DFT results

Calculations on Se [P3_121, #152] (ε_biax = +2% in the (0001) plane) with HSE06 yield a calculated minimum vertical band gap of 1.434 eV. Experimentally, unstrained Se (P3221) has a smallest direct gap of 1.95 eV (at an unstated temperature).